Simulation summary

Task: estimate the PBEsol result for ordered KTe0.5S1.5 (Cc) (remark: without LO-TO splitting).
Answer: ω_max(Γ) 351 1/cm
Experimentally, KTe0.5S1.5 (P21/c) has a highest zone-centre phonon of 371 cm⁻¹ (far-infrared spectroscopy).

Q: What does PBEsol give for Sc2Ru3Ga (Cmmm) (remark: without LO-TO splitting)?
A: The ω_max(Γ) is 272 1/cm.

Q: What does PET-MAD-S 1.6 (machine-learned potential) give for Ti5ZnAl4 (P4/mmm) (remark: without LO-TO splitting)?
A: The ω_max(Γ) is 331 1/cm.

Task: estimate the PBEsol result for Au2CdSiS3Te (Cm) (remark: doubtful: it relaxed to a cell whose proportions differ from the given one's by over 8%; without LO-TO splitting).
Answer: ω_max(Γ) 481 1/cm

Task: estimate the SevenNet-l3i5 (machine-learned potential) result for RbAgTe (P63/mmc) (remark: without LO-TO splitting).
Answer: ω_max(Γ) 126 1/cm

Q: What does MACE-MPA-0+D3(BJ) (machine-learned potential) give for ZrSn2S2Se4 (P3m1) (+2.4% uniaxial strain along [0001]) (remark: without LO-TO splitting)?
A: The ω_max(Γ) is 310 1/cm.

Q: What does PET-OMAD-S (machine-learned potential) give for ZnInGaGeN4 (Pm) (remark: without LO-TO splitting)?
A: The ω_max(Γ) is 718 1/cm.

Q: What does PBEsol give for MgBiO3 (R-3) (+2% biaxial strain in the (10-10) plane, other dimensions held) (remark: without LO-TO splitting)?
A: The ω_max(Γ) is 503 1/cm.

Task: estimate the PBEsol result for InGa2N2As (P3m1) (+3.6% biaxial strain in the (10-10) plane, other dimensions held) (remark: without LO-TO splitting).
Answer: ω_max(Γ) 572 1/cm

Q: What does r2SCAN give for AgKH2 (R3m) (remark: without LO-TO splitting)?
A: The ω_max(Γ) is 1027 1/cm.

Task: estimate the PBEsol result for HfCu (P4/nmm) (remark: without LO-TO splitting).
Answer: ω_max(Γ) 180 1/cm

Task: estimate the HSE06 result for Ir3PtAl4 (Pmmm) (remark: without LO-TO splitting).
Answer: ω_max(Γ) 339 1/cm

Task: estimate the MACE-MPA-0 (machine-learned potential) result for W2MoPt (Pmmm) (remark: without LO-TO splitting).
Answer: ω_max(Γ) 148 1/cm

Q: What does HSE06 give for MgPbSeS (P1) (remark: without LO-TO splitting)?
A: The ω_max(Γ) is 363 1/cm.

Task: estimate the r2SCAN result for LaNbO4 (I41/a) (+1.5% uniaxial strain along [001]) (remark: without LO-TO splitting).
Answer: ω_max(Γ) 808 1/cm
In the lab, unstrained LaNbO4 (monoclinic fergusonite, C2/c) shows a highest zone-centre phonon of 803.4 cm⁻¹ (powder, 300 K, Raman spectroscopy).

Q: What does PBEsol give for YPdZn2Al (Imm2) (remark: without LO-TO splitting)?
A: The ω_max(Γ) is 275 1/cm.